We ran SOGGA on CrC in Fm-3m (-1.6% biaxial strain in the (110) plane) and found that its DOS within ~0.2 eV of EF is 1.007 states/eV per atom, its average Fermi velocity is 3.191 10⁵ m/s, its spin polarization ratio near the Fermi energy is 16.78 %, its maximum local spin moment is 0.265 μB, its strain energy is 8.157 meV per atom and its average in-plane stress (tensile positive) is -9.777 GPa. We ran mBEEF on La2GaGe in Fm-3m, no. 225 and found that its DOS within ~0.2 eV of EF is 0.653 states/eV per atom and its average Fermi velocity is 4.564 10⁵ m/s. We ran SCAN+rVV10 on Sr2SnPbSi in Pm, no. 6 (+1.2% biaxial strain in the (010) plane) and found that its DOS within ~0.2 eV of EF is 0.416 states/eV per atom. We ran HSE03 on Sn3Te4 in R-3m, no. 166 and found that its DOS within ~0.2 eV of EF is 0.538 states/eV per atom. When MoTa2VC2 in Pm, no. 6 is calculated with r²SCAN+SOC, the DOS within ~0.2 eV of EF is 0.424 states/eV per atom. When Mg2Y3Sc in P4/mmm, no. 123 (+3% uniaxial strain along [100]) is calculated with r²SCAN, the DOS within ~0.2 eV of EF is 1.468 states/eV per atom, the strain energy is 2.920 meV per atom and the axial stress under uniaxial loading (tensile positive) is 0.887 GPa. We ran r²SCAN on PdAg in P-6m2 and found that its DOS within ~0.2 eV of EF is 0.448 states/eV per atom, its average Fermi velocity is 6.959 10⁵ m/s, its Drude plasma energy ħω_p averaged over directions is 6.432 eV, its unscreened plasma energy in the basal plane is 6.603 eV, its c-axis Drude plasma frequency is 6.076 eV and its orientationally averaged ρλ figure of merit is 9.279 10⁻¹⁶ Ω m². When face-centered cubic Pt (+3% uniaxial strain along [111], other dimensions held) is calculated with SCAN+rVV10, the DOS within ~0.2 eV of EF is 1.633 states/eV per atom, the average Fermi velocity is 4.574 10⁵ m/s, the Drude plasma energy ħω_p averaged over directions is 9.152 eV, the unscreened plasma energy in the basal plane is 9.406 eV, the c-axis Drude plasma frequency is 8.622 eV and the orientationally averaged ρλ figure of merit is 3.607 10⁻¹⁶ Ω m². Experiment gives unstrained Pt (Fm-3m) a plasma energy of 5.15 eV (Drude fit by eye to infrared optical constants) and a plasma energy of 6.6 eV (300 K, infrared Drude fit). Experiment gives unstrained Pt (fcc, Fm-3m) a plasma energy of 5.15 eV (optical).